Task: estimate the vdW-DF-cx result for Ga4AsPN2 (P-42m).
Answer: V/N 16.5 A^3/atom

Q: What does rSCAN give for rock-salt strontium monoselenide?
A: The V/N is 30.8 A^3/atom.
When it is measured, the volume is 30.23 Å³/atom (diffraction).